DFT results

crystal  symmetry  system  theory  remark  maximum zone-center phonon frequency (no LO-TO splitting) [cm-1]  experiment
CsLiMoSe4  F-43m  -  LDA+U  without LO-TO splitting  393  -
rock-salt ZrC  Fm-3m  -  AM05  without LO-TO splitting  444  zone-centre TO phonon = 13 THz, or 434 cm⁻¹ (zone-centre optical mode, TO and LO not distinguished)
CuAu-ordered Ga2PAs  -  -  GGA-PBE  without LO-TO splitting  338  -
α-Al2O3  -  -  GGA-PBE  without LO-TO splitting  720  highest zone-centre phonon = 751 cm⁻¹ (corundum, ceramic, Raman backscattering)
BaSrZr2Te6  P-6m2  -  PET-OMat-S (machine-learned potential)  without LO-TO splitting  219  -
VWO5  I4mm  -  MACE-MPA-0 (machine-learned potential)  without LO-TO splitting  914  -
Sc3AlN4  C2/m  +6.75% shear strain between [100] and [010]  r²SCAN  without LO-TO splitting  706  -
Mg4SiGe  P4/mmm  -  GGA-PBE  without LO-TO splitting  326  -
TiSe2O6  P21/c  -  GGA-PBE  without LO-TO splitting  865  -
NiSi2  Fm-3m  [001]–[110] shear strain: +0.75%  SevenNet-l3i5 (machine-learned potential)  without LO-TO splitting  275  -
Pb4SSeTe2  P3m1  -  MACE-MPA-0 (machine-learned potential)  without LO-TO splitting  221  -
AlSb  F-43m  -  r²SCAN  without LO-TO splitting  316  highest zone-centre phonon = 319 cm⁻¹ (infrared reststrahlen reflectivity)
hexagonal HfB2  -  ε_biax = +0.8% in the (0001) plane  PW91  without LO-TO splitting  765  -
CuGaOTe  P3m1  -  GGA-PBEsol  without LO-TO splitting  351  -
Zn3InAlO6  R3m  +2% [0001] uniaxial strain, lateral dimensions fixed  r²SCAN  without LO-TO splitting  666  -
Bi2S3  -  ultrathin sheet  GGA-PBEsol  without LO-TO splitting  264  -